Q: What does r2SCAN give for NiPt5Ge3Si in Amm2?
A: The volume per atom is 15.4 Å3/atom.

Q: What does PBEsol give for L10 PtNi in P4/mmm?
A: The a-axis lattice constant is 2.678 Å, the lattice constant c is 3.575 Å, the crystallographic density D_x is 16.43 g/cc, the mean nearest-neighbour distance is 2.604 Å and the separation of the closest pair of atoms is 2.604 Å.

Q: What does PBEsol give for a neutral Mg vacancy in bridgmanite (MgSiO3) in Pnma (40-atom cell)?
A: The average displacement of first-nearest-neighbor atoms away from the defect site is 0.071 Å and the maximum host-atom displacement Δr_max is 0.128 Å.

Task: estimate the r2SCAN result for RbCsCl2 in P4/mmm.
Answer: volume per atom 39.6 Å3/atom

Task: estimate the r2SCAN+rVV10 result for a 2D sheet of MoSeTe in Cm (1L) (remark: doubtful).
Answer: VBM depth below vacuum 4.97 eV

Task: estimate the LDA result for the (110) surface of indium(III) nitride (InN) in F-43m (film thickness 3.5 Å) (remark: doubtful: it includes the strain energy of another functional's geometry).
Answer: E_surf 1.35 J/m²

Task: estimate the PBEsol result for the (101) surface of θ-Al2Cu in I4/mcm (7.5 Å film).
Answer: mean nearest-neighbour distance 2.490 Å, geometric slab thickness excluding atomic radii 6.202 Å and separation of the closest pair of atoms 2.433 Å

Task: estimate the PBE result for a neutral Ge vacancy (site 3 of 5) in Ge5Si9 in Cm (42-atom cell).
Answer: calculated E_gap (HOMO-LUMO) 0.000 eV

Q: What does PBEsol give for Ge replacing Si (GeSi) in B20 cobalt monosilicide in P213 (1 of 16 replaced)?
A: The substitutional energy is 1.02 eV.

Q: What does PBE+D3(BJ) give for a neutral S vacancy defect (VS) in HfSSe in P3m1 (in-plane strain: +1% biaxial, plane: (0001), cell size: 27 atoms, μ_i = μ_i(pure element))?
A: The formation energy is 4.12 eV.

Q: What does PBE give for a neutral N vacancy defect (VN) (site 4 of 8) in Al3As3N8 in Pm (simulation box of 28 atoms)?
A: The density of states within about 0.4 eV of the Fermi energy is 0.131 states/eV per atom.

Task: estimate the MACE-MPA-0 (machine-learned potential) result for GaNi2As in Pmn21.
Answer: Voigt–Reuss–Hill shear modulus 42.89 GPa and polycrystalline Young's modulus (Hill) 114.0 GPa

Q: What does PBEsol give for the (111) surface of NaPb3 in Pm-3m (16.8 Å film)?
A: The mean nearest-neighbour distance is 3.321 Å, the geometric slab thickness excluding atomic radii is 14.41 Å and the separation of the closest pair of atoms is 3.267 Å.

Task: estimate the PBEsol result for the (001) surface of TaHf2C3 in I4/mmm (film thickness 6.9 Å) (remark: doubtful: it includes the strain energy of another functional's geometry).
Answer: E_surf 1.96 J/m²

Task: estimate the PBE+D3(BJ) result for a sheet of Bi2Sb2SeSTe4 in Cm (3 layers) (remark: doubtful).
Answer: EA 5.54 eV

Q: What does LDA give for the (11-20) surface of Cd5S3Se2 in R3m (8.4 Å film)?
A: The VBM depth below vacuum is 6.07 eV.

Task: estimate the LDA result for the (11-20) surface of Al2GaSrAs in P3m1 (film thickness 4.2 Å).
Answer: EA 3.42 eV

Q: What does r2SCAN give for the (10-10) surface of hexagonal NiSe in P63/mmc (12.6 Å film)?
A: The mean nearest-neighbour distance is 2.452 Å, the geometric slab thickness excluding atomic radii is 11.50 Å and the separation of the closest pair of atoms is 2.439 Å.

Task: estimate the PBE result for the (11-20) surface of TaTiC in R3m (film thickness 4.6 Å) (remark: doubtful: it includes the strain energy of another functional's geometry).
Answer: E_surf 3.28 J/m²

Q: What does PBEsol give for the (110) surface of Al2PAs in Pmn21 (film thickness 10.2 Å)?
A: The E_surf is 0.78 J/m².

Measurements on Y2TeO6 (P212121) find a volume of 13.08 Å³/atom (293 K, diffraction).
Task: estimate the PBEsol result for Y2TeO6 in R-3.
Answer: volume per atom 17.0 Å3/atom

Task: estimate the PBEsol result for the (100) surface of BaClBr in P4/nmm (4.9 Å film).
Answer: VBM depth below vacuum 7.65 eV

In experiments on InNb3 (Pm-3n), the volume is 18.64 Å³/atom (diffraction).
Q: What does TPSS give for InNb3 in Pm-3n?
A: The volume per atom is 18.6 Å3/atom.

As measured, bulk PbS0.5Se0.5 (alloy, Fm-3m) has a band gap of 0.33 eV (300 K).
Task: estimate the LDA result for the (110) surface of Pb2SSe in P4/mmm (film thickness 12.0 Å).
Answer: calculated smallest direct gap 0.929 eV